DFT results

- OsP2 in Pnnm, no. 58, on the lattice of OsAs2: BLYP calculated bandgap energy 0.58 eV; vs observed: unstrained OsP2 (Pnnm): band gap = 1.2 eV (powder, 300 K, optical reflectance)
- Y2SiSe in P4/mmm, on the lattice of Sc2SiSe: DFT-r2SCAN calculated bandgap energy 0.00 eV
- orthorhombic AlAgO2: DFT-HSE06 calculated bandgap energy 2.38 eV; vs observed: band gap = 2.95 eV (orthorhombic β)
- Fe6Mo2CrSi3 in Immm, no. 71: DFT-PBEsol calculated bandgap energy 0.00 eV
- InGaAl3As5 in R3m: DFT (LDA) calculated bandgap energy 0.48 eV
- Se2S in C2, no. 5, +0.5% biaxial strain in the (010) plane: HSE06+D3 calculated bandgap energy 2.49 eV
- Al2CuCo3 in P4mm, no. 99, +3% biaxial strain in the (001) plane: DFT-HSE06 calculated bandgap energy 0.00 eV
- Ni2VSi3 in P-4m2: MVS calculated bandgap energy 0.00 eV
- AgScS2 in C2, no. 5: DFT (LDA) calculated bandgap energy 0.82 eV
- Ba2BeN2 in I4/mmm, +1.5% uniaxial strain along [100]: mBEEF calculated bandgap energy 1.35 eV
- Pt2Ni2GeSi in P4mm: DFT-HSE06 calculated bandgap energy 0.00 eV
- CsHf2N3 in P-3m1: DSH calculated bandgap energy 2.20 eV